{"compound": "rock-salt LaSe", "space_group": "No. 225", "experiment": "volume = 27.65 Å³/atom (diffraction)", "method": "PBE", "cell volume per atom [Å³/atom]": 28.5}
{"compound": "chalcopyrite MnGeAs2", "method": "r²SCANh", "cell volume per atom [Å³/atom]": 23.6}
{"compound": "Al", "experiment": "volume = 16.41 Å³/atom (diffraction)", "method": "rVV10", "cell volume per atom [Å³/atom]": 16.4}
{"compound": "Cu12Sb4S13 tetrahedrite", "experiment": "volume = 19.00 Å³/atom (295 K, diffraction)", "method": "B3LYP", "cell volume per atom [Å³/atom]": 20.7}
{"compound": "cervantite (SbO2)", "experiment": "volume = 12.81 Å³/atom (diffraction)", "method": "PBEsol", "cell volume per atom [Å³/atom]": 13.1}
{"compound": "CaC2-type LuC2", "method": "RPBE", "cell volume per atom [Å³/atom]": 13.2}
{"compound": "beta-MoMgO4", "experiment": "volume = 13.23 Å³/atom (293 K, diffraction)", "method": "PBE+D3", "remark": "D3 may have made this false", "cell volume per atom [Å³/atom]": 13.5}
{"compound": "trigonal cobalt bromide CoBr2", "space_group": "No. 164", "method": "r²SCAN+rVV10", "cell volume per atom [Å³/atom]": 24.2}